compound, symmetry, system, theory, remark, result, experimental value
Pt8Re, I4/mmm, -, PBEsol, -, volume 15 A^3/atom, -
beta-V2O5, P21/m, +2.4% uniaxial strain along [100], r²SCAN+D3(BJ), -, volume 11 A^3/atom, "unstrained V2O5 (Pmmn): volume 12.80 Å³/atom (292 K, diffraction)"
RhAl6Ge2, P-62m, -, r²SCAN, -, intrinsic resistivity at 300 K 15 μΩ·cm, -
Co9Ta2Ti, P-3m1, -3% biaxial strain in the (0001) plane, HSE06, -, calculated VBM–CBM gap 0.0 eV, -
HfZrGe2O8, I-4m2, -, PET-MAD-S 1.6 (machine-learned potential), -, elastic constant C44 92.91 GPa; polycrystalline Poisson's ratio ν (Hill average) 0.310; polycrystalline longitudinal sound velocity 7.252 km/s; transverse sound velocity v_t of the polycrystalline aggregate 3.802 km/s; Debye characteristic temperature from elastic data 557.8 K, -
PtPdAgSi, P4mm, -, r²SCAN, -, "ρ 12.12 g cm⁻³; mean nearest-neighbor separation 2.603 Å; lattice parameter a 2.902 Å; unit-cell edge length c 7.117 Å; ⟨d_NN⟩ (Si site, 12-fold coordination) 2.637 Å", -
Fe2CoIr6, P-31m, +4.5% biaxial strain in the (0001) plane, PET-OMat-S (machine-learned potential), without LO-TO splitting, ω_max(Γ) 274 1/cm, -
AlCuSe3Zn, Cm, -, HSE06, -, calculated VBM–CBM gap 1.7 eV, -
MgC2 (magnesium dicarbide), P42/mnm, -, rev-vdW-DF2, -, E_f 0.3 eV atom⁻¹, "formation enthalpy 21 kcal/mol, or 0.304 eV/atom (298 K)"
NbNi2, Cmcm, -, MACE-MPA-0 (machine-learned potential), -, volume 13 A^3/atom, -
CuInZr, P63mc, -, r²SCAN+SOC, -, volume 19 A^3/atom, -
AlC2InZr4, P-6m2, -, r²SCAN, -, E_f -0.8 eV atom⁻¹, -
GaI2InSe2, Cm, -1.5% biaxial strain in the (010) plane, HISS, -, calculated VBM–CBM gap 2.4 eV, -
Hg4S3Se, Cm, -, r²SCAN, without LO-TO splitting, ω_max(Γ) 273 1/cm, -
CoCsO2, P4/nmm, -, HSE06, not the ground state, total magnetic moment per atom 1.0 μ_B/atom, -
BIn3N3P, P3m1, +2% biaxial strain in the (11-20) plane, PBEsol, -, volume 15 A^3/atom, -
Ta3Ni2, I4/mmm, -, HSE06, -, DOS near E_F (about ±0.4 eV) 0.519 states/eV per atom, -
BaAl2O4 (barium aluminum oxide), C2, -3.6% uniaxial strain along [001], SCAN+rVV10, -, calculated lowest direct bandgap 4.886 eV, "BaAl2O4 (P63): optical gap 6.5 eV (roughly, at 10 K, by ultraviolet excitation spectroscopy, on a powder)"
Mg4Au3Ga, P4/mmm, -, MS-B86bl, doubtful: it includes the strain energy of another functional's geometry, E_f -0.5 eV atom⁻¹, -
BaCdGaGe2, I-4m2, -, optPBE-vdW, -, E_f -0.4 eV atom⁻¹, -
K2Li2ThS4, C2/m, -, PBEsol, -, polycrystalline shear modulus in the Voigt-Reuss-Hill approximation 16.52 GPa; Young's modulus (Voigt–Reuss–Hill average) 42.55 GPa; polycrystalline Poisson's ratio ν (Hill average) 0.288; polycrystalline longitudinal sound velocity 3.962 km/s; transverse sound velocity v_t of the polycrystalline aggregate 2.161 km/s, -
stannite-type Cu2HgSe4Sn, -, -, HISS, -, calculated lowest direct bandgap 0.802 eV, "band gap 0.17 eV (stannite, 300 K, direct)"
ReB2 (rhenium diboride), R-3m, +1.6% biaxial strain in the (10-10) plane, r²SCAN+SOC, -, volume 9 A^3/atom, unstrained ReB2 (P63/mmc): volume 9.08 Å³/atom (diffraction)
Ge3Si5, I-42m, -, HSE06, -, calculated lowest direct bandgap 1.171 eV, -
YB, R-3m, -, PET-OMAD-S (machine-learned potential), -, frequency of the lowest Γ-point optical mode (negative values denote imaginary frequencies) 137.5 1/cm, -
Cr3IrPt2Zr6, Cmmm, -, r²SCAN, -, average nearest-neighbor distance around Ir (CN = 14) 3.038 Å, -
CeCoGe2Ir, I-4m2, -, PET-OMat-S (machine-learned potential), -, bulk modulus B_0 126 GPa, -
IrPtW2, Amm2, -, r²SCAN, -, E_f -0.1 eV atom⁻¹, -
Na2Se4TaTl, I-42m, -, rev-vdW-DF2, -, volume 28 A^3/atom, -
NaLiAgSb, F-43m, -, PBEsol, -, polycrystalline shear modulus in the Voigt-Reuss-Hill approximation 25.43 GPa; Young's modulus (Voigt–Reuss–Hill average) 64.50 GPa; elastic constant C11 63.62 GPa; elastic constant C12 37.70 GPa; elastic constant C44 39.84 GPa; polycrystalline Poisson's ratio ν (Hill average) 0.268, -
LiNbO3-type zinc metagermanate, R3c, +3.6% shear strain between [1-100] and [11-20], HSE06, -, calculated VBM–CBM gap 3.6 eV, -
Hf2Cr3Mn, R-3m, +1.2% uniaxial strain along [11-20], r²SCAN, without LO-TO splitting, ω_max(Γ) 350 1/cm, -